* MgCd3At8 in I-42m: r2SCAN+D3(BJ) V/N 44.0 Å³/atom
* YZrPb in P4/nmm: DFT-HSE06 theoretical band gap Eg 0.00 eV
* Sr2Zn3 in Immm: DFT-r2SCAN E_f -0.22 eV atom⁻¹
* Ni2Sn3 in P-3m1: r2SCAN+rVV10 E_f -0.02 eV atom⁻¹
* lanthanum scandium oxide in P-6m2: DFT (LDA) theoretical band gap Eg 1.15 eV [experiment: LaScO3 (Pnma): band gap 6.0 eV (onset of optical conductivity)]
* CZSiS in Pc, (001) biaxial strain, ε = -0.75%: DFT-r2SCAN V/N 17.8 Å³/atom [experiment: unstrained Cu2ZnSiS4 (Pmn21): volume 18.26 Å³/atom (296 K, diffraction)]
* CsMgRhCl6 in P312: BEEF-vdW (remark: doubtful) me* 4.71 m₀
* chalcopyrite CdSnSb2: DFT-r2SCAN (remark: without LO-TO splitting) highest phonon wavenumber at q = 0 (without LO–TO splitting) 179 cm-1
* BaPdO3 in C2/m: vdW-DF lowest optical phonon frequency at Γ (imaginary shown as negative) 39.22 cm-1
* BaZnSi3 in I-4m2, on the lattice of BaZnAl3: r2SCAN-L average DOS within approximately ±0.2 eV of the Fermi level 0.401 states/eV per atom
* La2Pt2Mg in Immm: DFT-PBEsol (remark: without LO-TO splitting) highest phonon wavenumber at q = 0 (without LO–TO splitting) 272 cm-1
* Zr2Ga in P63/mmc: DFT-PBEsol V/N 19.3 Å³/atom [experiment: Zr2Ga (I4/mcm): volume 20.39 Å³/atom (diffraction)]
* Rh3CuTi4 in P4/mmm: MS1 average DOS within approximately ±0.2 eV of the Fermi level 1.016 states/eV per atom
* MgScPt in Cmcm: BEEF-vdW E_f -0.86 eV atom⁻¹
* Ag2CuIn in P4/mmm: WC average DOS within approximately ±0.2 eV of the Fermi level 0.293 states/eV per atom, average vF 11.49 10⁵ m/s
* MgLaMn2Al in I-4m2: DFT-r2SCAN (remark: doubtful: it relaxed to a cell whose proportions differ from the given one's by over 8%) theoretical band gap Eg 0.00 eV
* In2AlP2Sb in P3m1: DFT-HSE06 lowest optical phonon frequency at Γ (imaginary shown as negative) 42.61 cm-1
* ZrTaMn2 in Cmmm: optB86b-vdW average DOS within approximately ±0.4 eV of the Fermi level 0.903 states/eV per atom, spin polarisation of the electronic states near the Fermi level -16.79 %, largest local magnetic moment (spin contribution) 0.259 Bohr magnetons
* Ag2Cu3Al2 in C2/m, ε_[001] = -2%, uniaxial: PET-MAD-S 1.6 (machine-learned potential) (remark: without LO-TO splitting) highest phonon wavenumber at q = 0 (without LO–TO splitting) 290 cm-1
* Ta2PtPd in Amm2: vdW-DF2 E_f -0.29 eV atom⁻¹
* PtLiAgSb in F-43m: DFT-HSE06 average DOS within approximately ±0.2 eV of the Fermi level 0.241 states/eV per atom, average vF 10.25 10⁵ m/s, C11 101.1 GPa, C12 105.2 GPa, C44 38.15 GPa
* Y2S3 in P-3m1: HSE06+D3(BJ) highest zone-center phonon frequency of the computed cell 322.4 cm-1
* V2Tl in I4/mmm: RPA@r2SCAN E_f 0.20 eV atom⁻¹
* beta-BaZrP2O8: DFT-HSE06 (remark: doubtful: two programs disagree under PBEsol) theoretical min. direct gap 5.864 eV